First-principles data

According to PET-MAD-S 1.6+D3(BJ) (machine-learned potential), P2S3 in Pmn21 has a lowest Γ-point phonon frequency excluding acoustic modes (imaginary reported as negative) of 50.05 cm⁻¹.
In experiments on InSe (P-6m2), the band gap is 1.31 eV (4 K, near-band-edge photoluminescence peak). According to HSE06+D3(BJ), ε-indium(II) selenide has a calculated band-gap energy of 1.17 eV.
In the lab, unstrained VRh3 (Pm-3m) shows a volume of 13.66 Å³/atom (diffraction). According to hybrid DFT (HSE06), VRh3 in Pm-3m (+1.5% uniaxial strain along [111]) has a mean atomic volume of 13.3 Å^3/atom.
At the r2SCAN+D3(BJ) level, Hf$_{2}$PtSe$_{3}$STe$_{2}$ in #8 shows a ρ$_{calc}$ of 7.864 g cm⁻³, a nearest-neighbor distance averaged over all atoms of 2.579 angstrom, a lattice constant a of 19.03 angstrom, a b of 3.788 angstrom, a c lattice constant of 6.310 angstrom and a conventional unit cell angle β of 91.80 degrees.
According to SevenNet-l3i5 (machine-learned potential), Ti3ZnIn2 in P4/mmm has a mean atomic volume of 18.0 Å^3/atom.
Measurements on BaO (Fm-3m) find a density of 5.992 g/cm³. At the DFT (PBEsol) level, BaO in F-43m shows a ρ$_{calc}$ of 5.063 g cm⁻³, a nearest-neighbor distance averaged over all atoms of 2.537 angstrom, a lattice constant a of 5.859 angstrom and a minimum distance from Ba to any other atom of 2.537 angstrom.
According to r2SCAN+rVV10, MnPtSe$_{4}$ in #2 has a magnetization M of 0.00 μ_B/atom.
In the lab, AgAlS2 (I-42d) shows a band gap of 3.19 eV (single crystal, 300 K, thermoreflectance). At the DD-RSH-CAM level, silver thioaluminate in #166 shows a calculated minimum direct band gap of 3.450 eV.
According to DFT (PBEsol), KRhF$_{6}$ in #148 (at 15 GPa) has a lowest Γ-point phonon frequency excluding acoustic modes (imaginary reported as negative) of 181.4 cm⁻¹.
At the hybrid DFT (HSE06) level, InGaAl2SbAs3 in Cm shows a mean atomic volume of 20.8 Å^3/atom.
According to DFT (r2SCAN), Cd$_{2}$La$_{2}$Sb$_{2}$N in #139 has a ρ$_{calc}$ of 6.945 g cm⁻³, a nearest-neighbor distance averaged over all atoms of 2.630 angstrom, a lattice constant a of 4.747 angstrom, a c lattice constant of 16.13 angstrom and a mean Cd-site bond distance (CN = 2) of 2.373 angstrom.
As measured, unstrained MnP4 (monoclinic 8-layer (8L), C2/c) has a band gap of 0.28 eV (single crystal, thermal gap, twice the resistivity activation energy, resistivity vs temperature). According to rev-vdW-DF2, 2-MnP4 in P-1 (-2% biaxial strain in the (010) plane) has a calculated band-gap energy of 0.49 eV.
At the DFT (PBEsol) level, BaCu$_{2}$Al in #166 (remark: without LO-TO splitting) shows a maximum zone-center phonon frequency (no LO-TO splitting) of 320 cm⁻¹.
At the DFT (PBEsol) level, CsNaCd$_{2}$As$_{2}$ in #164 shows a lowest Γ-point phonon frequency excluding acoustic modes (imaginary reported as negative) of 48.90 cm⁻¹.
At the r2SCAN0 level, In$_{5}$As$_{4}$Sb in #160 (at 1 GPa) shows a calculated minimum direct band gap of 0.773 eV.
According to DFT (PBEsol), Rb3TaTeSePo2 in Cm has an effective mass of electrons of 0.91 m0.
At the DFT (r2SCAN) level, YInSc$_{2}$Al$_{2}$N$_{6}$ in #8 (sheared by +4.5% between the [001] and [010] axes) shows a nearest-neighbor distance averaged over all atoms of 2.133 angstrom, a shortest In–neighbor distance in the first coordination shell of 2.245 angstrom and a maximum first-shell bond length around indium of 2.383 angstrom.
At the r2SCAN+SOC level, InAl$_{2}$NAs$_{2}$ in #44 (-0.75% isotropic strain within the (100) plane) shows a calculated band-gap energy of 0.56 eV.
Experimentally, PbS (Fm-3m) has a volume of 26.06 Å³/atom (250 K, diffraction). According to optB88-vdW, galena (PbS) in Fm-3m has a mean atomic volume of 28.1 Å^3/atom.
Experiment gives BaMoO4 (I41/a) a static permittivity of 9.3 (ceramic, microwave frequency). According to DFT (r2SCAN), tetragonal barium molybdate(VI) has an ε$_{s}$ of 9.4.
At the DFT (r2SCAN) level, CuGePO in R3m shows a lowest Γ-point phonon frequency excluding acoustic modes (imaginary reported as negative) of 23.76 cm⁻¹.
As measured, ZnSiP2 (I-42d) has a smallest direct gap of 2.96 eV (298 K). At the DFT (PBEsol) level, chalcopyrite zinc silicon diphosphide in #122 shows a calculated minimum direct band gap of 1.165 eV.
According to DFT (r2SCAN), In$_{6}$AsPS$_{4}$ in #12 has a formation energy of -0.47 eV atom⁻¹.
At the DFT-LDA level, HgCdZn$_{2}$Se$_{4}$ in #25 (remark: doubtful: it includes the strain energy of another functional's geometry) shows a formation energy of -0.49 eV atom⁻¹.
According to DFT (PBEsol), Li$_{3}$VSe$_{2}$Te$_{2}$ in #35 has a formation energy of -0.73 eV atom⁻¹.
At the DFT (r2SCAN) level, AlTiTa in #129 (at the lattice parameters of MgTiTa) shows a D(E) averaged from about 0.2 eV below to about 0.2 eV above E$_{F}$ of 1.092 states/eV per atom, an isotropically averaged Drude plasma energy of 4.500 eV, a Drude ħω_p (ab-plane component) of 5.250 eV, a bare c-axis plasma frequency ω$_{p}$,c of 2.368 eV, a direction-averaged ρλ of 9.447 10⁻¹⁶ Ω m² and a basal-plane resistivity scaling figure of merit (ρ$_{0λ}$) of 7.009 10⁻¹⁶ Ω m².
According to DFT (r2SCAN), LaGaSe$_{2}$ in #4 has a lowest Γ-point phonon frequency excluding acoustic modes (imaginary reported as negative) of 60.58 cm⁻¹.
At the hybrid DFT (HSE06) level, HfNb$_{2}$Ru$_{3}$N$_{6}$ in #149 shows a D(E) averaged from about 0.4 eV below to about 0.4 eV above E$_{F}$ of 0.303 states/eV per atom.
At the DFT-LDA level, SnMoS$_{4}$ in #8 shows a mean atomic volume of 19.0 Å^3/atom.
According to hybrid DFT (HSE06), BaSr$_{2}$Zr$_{3}$O$_{9}$ in #123 (remark: doubtful) has a calculated band-gap energy of 4.79 eV.
At the DFT (r2SCAN) level, NaYAs$_{2}$O$_{7}$ in #5 shows a mean electronic dielectric constant ε$_{∞}$ of 2.896 and a directionally averaged long-wavelength refractive index of 1.702.
At the EAM (force field) level, Au$_{2}$Ag$_{3}$ in #12 (remark: without LO-TO splitting) shows a maximum zone-center phonon frequency (no LO-TO splitting) of 165 cm⁻¹.